DFT results

Q: What does r2SCAN give for Ag2 La1 Sr1 (space group Amm2)?
A: The volume per atom is 29.9 Å³ per atom.

Q: What does r2SCAN give for La9ScSn2 (space group P4/mmm)?
A: The volume per atom is 33.1 Å³ per atom.

Q: What does r2SCAN give for Nb5 Pd2 Ta2 (space group P-1)?
A: The volume per atom is 17.2 Å³ per atom.

Task: estimate the r²SCAN+rVV10 result for Br1 C1 Cl1 Hf2 (space group P3m1).
Answer: volume per atom 18.6 Å³ per atom

Q: What does r2SCAN give for Y2Ag2GeSi (space group P-6m2)?
A: The volume per atom is 21.0 Å³ per atom.

Q: What does r2SCAN give for BaSrMgSi2O7 (space group P21)?
A: The volume per atom is 14.5 Å³ per atom.

Task: estimate the r2SCAN result for O3 Rb3 Se1 V1 (space group P21/m).
Answer: volume per atom 24.1 Å³ per atom

Q: What does r2SCAN give for Bi1 Mg5 Rh4 (space group P4/mmm)?
A: The volume per atom is 16.9 Å³ per atom.

Q: What does r2SCAN give for Cs1 Mg1 O4 P1 (space group Pnma)?
A: The volume per atom is 17.1 Å³ per atom.
Measurements on it find a volume of 17.02 Å³/atom (293 K, diffraction).

Q: What does r2SCAN give for ordered RhGe0.75Si0.25 (space group Pm)?
A: The volume per atom is 14.7 Å³ per atom.

Q: What does r²SCAN+U give for B1 Mn1 Na3 O7 Si1 (space group P21/m)?
A: The volume per atom is 11.2 Å³ per atom.

Q: What does r²SCAN+rVV10 give for Bi1 In1 S2 (space group R3m)?
A: The volume per atom is 26.8 Å³ per atom.

Task: estimate the r2SCAN result for N4 Np1 Y2 (space group Pbam).
Answer: volume per atom 14.0 Å³ per atom

Q: What does r²SCAN+U give for selenate jarosite KFe3(SeO4)2(OH)6?
A: The volume per atom is 10.7 Å³ per atom.
When KFe3(SeO4)2(OH)6 (R-3m) is measured, the volume is 10.61 Å³/atom (183 K, diffraction).

Q: What does r2SCAN give for Cu1 Pt6 Ti5 (space group Immm)?
A: The volume per atom is 15.0 Å³ per atom.

Task: estimate the r2SCAN result for C1 Ca1 N2 (space group Pnma).
Answer: volume per atom 14.0 Å³ per atom
In experiments on C1 Ca1 N2 (R-3m), the volume is 14.54 Å³/atom (diffraction).

Task: estimate the r2SCAN result for Sr3Si4 (space group P42/mnm).
Answer: volume per atom 27.1 Å³ per atom

Task: estimate the r2SCAN result for Dy1 Ni1 Sb2 (space group P4/nmm).
Answer: volume per atom 22.1 Å³ per atom

Task: estimate the r2SCAN result for C1 Ga1 Y3 (space group Imma).
Answer: volume per atom 22.7 Å³ per atom

Task: estimate the r2SCAN result for H4 Mg1 Na2 (space group I41/acd).
Answer: volume per atom 12.1 Å³ per atom

Task: estimate the r²SCAN+rVV10 result for Br1 Cl3 Cu1 Fr2 (space group I4mm).
Answer: volume per atom 31.8 Å³ per atom

Q: What does r2SCAN give for As1 Fe1 Mg1 (space group P4/nmm)?
A: The volume per atom is 16.2 Å³ per atom.

Q: What does r2SCAN give for K2 O2 Pt1 Rb1 (space group Pnnm)?
A: The volume per atom is 23.2 Å³ per atom.

Task: estimate the r²SCAN+rVV10 result for Ag3 Br1 Cl3 (space group P21/m).
Answer: volume per atom 22.7 Å³ per atom